tetragonal Cr2 F2 O5 Sr3 (I4/mmm, #139) | DFT-r2SCAN | magnetic moment per atom: 0.00 Bohr magnetons per atom
LiBiCr2O6 (Cmm2) | PBE+U | magnetic moment per atom: 0.40 Bohr magnetons per atom
rhombohedral Co1 Ru3 (R-3m, #166), at the lattice parameters of Ru3Rh | DFT-PBEsol (remark: doubtful) | magnetic moment per atom: 0.36 Bohr magnetons per atom
tetragonal Co4 Fe5 Ni1 (P4/mmm, #123), -1% (001) biaxial strain | DFT-PBEsol | magnetic moment per atom: 2.12 Bohr magnetons per atom [experiment: unstrained Co4 Fe5 Ni1 (alloy, Im-3m): saturation moment per atom 2.126 μB (300 K, VSM saturation at room temperature)]
NiAgCu2 (R-3m) | revTPSS | magnetic moment per atom: 0.05 Bohr magnetons per atom
monoclinic Co1 F4 Li1 (P2_1/c, #14), ε = +2% along [100], all other strain components zero | RPBE (remark: not the ground state) | magnetic moment per atom: 0.67 Bohr magnetons per atom
VSnSe4 (P2/m) | DFT (LDA) | magnetic moment per atom: 0.10 Bohr magnetons per atom
orthorhombic B2 Fe3 Ni1 (Cmcm, #63), -1% (001) biaxial strain | DFT-PBEsol | magnetic moment per atom: 0.88 Bohr magnetons per atom
hexagonal H1 I1 V1 (P6_3/mmc, #194), at 4 GPa | AM05 | magnetic moment per atom: 1.00 Bohr magnetons per atom
monoclinic Cr1 Mo2 N6 W3 (C2/m, #12) | DFT-PBE | magnetic moment per atom: 0.17 Bohr magnetons per atom
orthorhombic Co1 Mn1 Ni2 (Pmmm, #47), +1% [100] uniaxial strain | DFT-PBEsol | magnetic moment per atom: 0.00 Bohr magnetons per atom
orthorhombic Co1 Lu1 Rh1 (Imma, #74), +3% (001) biaxial strain | DFT-r2SCAN | magnetic moment per atom: 0.58 Bohr magnetons per atom
TiV2NbO8 (Pm), +3% uniaxial strain along [001] | DFT (LDA) | magnetic moment per atom: 0.21 Bohr magnetons per atom
orthorhombic Co1 Ir3 (Cmmm, #65), +2.25% biaxial strain parallel to (001), zero out-of-plane strain | DFT-PBEsol | magnetic moment per atom: 0.00 Bohr magnetons per atom
Fe3Pd (Pm-3m) | DFT-PBEsol (remark: not the ground state; doubtful: the cells may be in different spin or electronic states, so their differences needn't come from the stated change) | magnetic moment per atom: 1.93 Bohr magnetons per atom
monoclinic Na3 O6 Sb1 V2 (C2/m, #12) | DFT-r2SCAN | magnetic moment per atom: 0.00 Bohr magnetons per atom